First-principles data

According to PET-MAD-S 1.6 (machine-learned potential), Sc$_{4}$InAl$_{3}$N$_{8}$ in R3m (remark: without LO-TO splitting) has a highest optical phonon frequency at Γ of 730 1/cm. According to LDA, CH2N4 in P1 (remark: doubtful: it includes the strain energy of another functional's geometry) has a formation energy of -0.08 eV per atom. Experiment gives it a formation enthalpy of 236 kJ/mol (quoted from the NIST WebBook). According to r²SCAN+D3(BJ), BeZn3SeTeS2 in Pmm2 (remark: doubtful) has a direction-averaged hole mass m$_{h}$ (harmonic mean) of 0.466 mₑ. According to r2SCAN, Hg2Cd2S3Te in R3m has a D$_{calc}$ of 6.323 g/cm^3, an average distance from each atom to its closest neighbor of 2.582 Å, a length of lattice vector a of 4.285 Å, a c-axis length of 42.10 Å and an average Hg-site bond length (4 nearest neighbors) of 2.688 Å. According to LDA (VWN), Y$_{3}$Hg$_{2}$In in P4/mmm has a N(E) within ~0.4 eV of E$_{F}$ of 0.851 states/eV per atom. According to PBEsol, TaWN$_{2}$ in P31m (remark: doubtful) has a N(E) within ~0.4 eV of E$_{F}$ of 0.513 states/eV per atom. At the r2SCAN level, SnPbGe$_{2}$Si$_{8}$ in P1 (+2.4% (010) biaxial strain) shows a length of lattice vector a of 7.111 Å, a lattice parameter b of 6.936 Å, a c-axis length of 7.140 Å, a D$_{calc}$ of 4.056 g/cm^3, an average distance from each atom to its closest neighbor of 2.427 Å and a distance from germanium to the closest atom in its first coordination shell of 2.425 Å. At the PET-OMat-S (machine-learned potential) level, W$_{5}$MoN$_{6}$ in P$\bar{6}$2m shows a formation energy of -0.24 eV per atom. At the PBEsol level, CdCuVO4 in Cm (remark: doubtful) shows a lowest ω$_{opt}$(Γ) (< 0 if imaginary) of -174.0 1/cm. According to PBEsol, Mg$_{4}$PtCuGe$_{2}$ in P$\bar{6}$m2 has a formation energy of -0.31 eV per atom. At the LDA level, La$_{6}$MnZnN$_{2}$ in I4/mmm (+2.4% (110) biaxial strain) shows a total magnetic moment per atom of 0.35 Bohr magnetons per atom. According to PBEsol, AlHBr in Immm has a lowest ω$_{opt}$(Γ) (< 0 if imaginary) of -254.6 1/cm.